Computed values

| crystal | space group | functional | volume [Å³ per atom] | experimental value |
|---|---|---|---|---|
| NaGe3P3 | Pmc21 | vdW-DF-cx | 22.4 | volume = 22.51 Å³/atom (93 K, diffraction) |